| compound | symmetry | case | experiment | theory | remark | result |
|---|---|---|---|---|---|---|
| Ag2WSe4 | - | sheet | - | HSE06 hybrid DFT | - | E_vac − E_VBM 5.7 eV |
| (010)-oriented CsThS2F surface | P21/m, #11 | 10.4 Å thin film | - | r2SCAN meta-GGA | - | surface energy per unit area 0.7 J m⁻² |
| YSc2AlN4 | R-3m, #166 | neutral antisite Al on the Sc sublattice, 32-atom simulation cell | - | CAM-B3LYP | - | calculated maximum bandgap in the neighbourhood of the Fermi energy 4.181 eV; calculated E_LUMO − E_HOMO 4.181 eV |
| (001)-oriented Ni3Ge surface | Pmmn, #59 | 8.6 Å thin film | - | DFT (PBEsol) | - | near-Fermi-level density of states (DOS, window half-width ≈ 0.2 eV) 1.000 states/eV per atom |
| RbKMg2Sb2 | P4mm, #99 | - | - | HSE06 hybrid DFT | - | calculated energy gap 1.8 eV |
| AgSbOS | P4/nmm, #129 | - | - | rev-vdW-DF2 | - | average volume per atom 17 Å³ per atom |
| KCO2H | Cmcm | - | - | HSE06 hybrid DFT | - | calculated E_g (direct) 6.217 eV |
| TaNb8 | I4/mmm, #139 | neutral N interstitial, Ta-rich case, periodic cell with 27 atoms | - | DFT (PBEsol) | - | defect formation energy -2.7 eV |
| La3NiInS7 | P63 | Sb substituting for S (site 1 of 3), 1 in 14 | - | DFT (PBEsol) | not the ground state | net spin magnetization integrated over the cell 3 Bohr magnetons; highest spin moment of any atom 1.116 Bohr magnetons |
| TiSiC2 | P-4m2, #115 | neutral Li interstitial, supercell size: 32 atoms, reference: pure elements | - | r2SCAN meta-GGA | - | defect formation energy 0.5 eV |
| cubic MgO2 | - | substitutional Ba on the Mg site, 1/16 substitution | MgO2 (Pa-3): optical gap 4.41 eV (nanostructure, UV-Vis absorption) | HSE06 hybrid DFT | - | calculated maximum bandgap in the neighbourhood of the Fermi energy 5.778 eV; calculated E_LUMO − E_HOMO 5.778 eV |
| GeSiO4 | I-4, #82 | substitutional Ga on the Ge site, 1/5 substitution | - | DFT (PBEsol) | - | net spin magnetization integrated over the cell 1 Bohr magnetons; highest spin moment of any atom 0.135 Bohr magnetons |
| Mg5In | Cmmm, #65 | neutral Mg vacancy (site 3 of 3), In-rich case, periodic cell with 36 atoms | - | GAM | doubtful: it includes the strain energy of another functional's geometry | defect formation energy 1.7 eV |
| SiTe | Cmc21, #36 | 2D form, 1 layer thick | - | DFT-LDA | - | E_vac − E_VBM 4.6 eV |
| In2Al2NP3 | P3m1, #156 | neutral In vacancy (next to 3 N and 1 P), 32-atom simulation cell | - | r2SCAN meta-GGA | doubtful: the moment doesn't fit the electron count, so bands are partly filled on this k-mesh | net spin magnetization integrated over the cell 1.537 Bohr magnetons; highest spin moment of any atom 0.586 Bohr magnetons |
| InGaTe | - | (11-20) surface slab, approximately 8 Å thick, with Sc on the outermost In sites | - | DFT (PBEsol) | - | avg. NN distance r_NN 2.785 angstrom; vertical distance between the top and bottom atoms 8.000 angstrom; d_NN between a substituted site and the rest of the film 2.801 angstrom |